Calculated properties

formula  space group  case  method  atomic volume [Å^3/atom]  observed
cubic zirconium(IV) oxide  -  -  r²SCAN  11.0  volume 10.99 Å³/atom (diffraction)
ordered MoSi0.5Ge1.5  Pm  under 10 GPa pressure  r²SCAN  14.6  -
AlGa4N2Sb3  R3m  -  PET-OMat-S (machine-learned potential)  22.1  -
W2CoAl5  P4/mmm  -  EAM (force field)  16.1  -
NbS8W3  Pmm2  -  GFN1-xTB (tight binding)  16.9  -
HfO7Sc2Zr  Cmc21  -  SevenNet-0+D3(BJ) (machine-learned potential)  12.9  -
HfO2 (hafnium(IV) oxide)  P6422  under 4 GPa pressure  PET-OMAD-S (machine-learned potential)  11.2  HfO2 (P21/c) at ambient pressure: volume 11.53 Å³/atom (diffraction)
2H-tungsten(IV) selenide  -  uniaxial [0001] strain of -1.5%  PET-OMat-S+D3(BJ) (machine-learned potential)  19.7  unstrained WSe2 (P63/mmc): volume 20.15 Å³/atom (diffraction)
LuO3Y  R-3c  -  GGA-PBE  13.8  -
AsHgNi  P4/nmm  under 1.5 GPa pressure  GGA-PBEsol  16.4  -
In2N4ScY  Pmm2  uniaxial [100] strain of +0.8%  GGA-PBE  13.1  -
Se4SnZr  P2/m  (100) biaxial strain, ε = +3%  PBE+D3(BJ)  26.0  -